cubic O₃PbZr (Pm3̄m, no. 221)
functional: DFT (PBEsol)
volume: 14 Å³ per atom
experimental value: O3PbZr (Pbam): volume 14.27 Å³/atom (100 K, diffraction)

BaCl₆Sr₂ (P6̄, no. 174)
functional: DFT (PBEsol)
remark: doubtful
hole mass (harmonic mean over directions): 1.244 m_e

ordered AlP₀.₅As₀.₅ (R3̄m, no. 166), +1% biaxial strain in the (0001) plane
functional: DFT (PBE)
volume: 18 Å³ per atom

Sc3GaAlN5 (R3m)
functional: DFT (PBE)
static permittivity: 44

Mg₅S₆Zn (C2/m, no. 12), +2% uniaxial strain along [100]
functional: SevenNet-0 (machine-learned potential)
volume: 18 Å³ per atom

rock-salt InAs (Fm-3m), +1.6% biaxial strain in the (111) plane, other dimensions held
functional: DFT (PBEsol)
lowest optical phonon at the zone centre (negative if imaginary): 107.9 cm⁻¹

Rb2CuSbCl6 (P-3m1), at 1.5 GPa
functional: MACE-MPA-0 (machine-learned potential)
volume: 28 Å³ per atom

F₄MgSr (Cmc2₁, no. 36), +1% biaxial strain in the (001) plane
functional: CHGNet 0.3.0 (machine-learned potential)
volume: 14 Å³ per atom
experimental value: unstrained F4MgSr (P21): volume 13.31 Å³/atom (298 K, diffraction)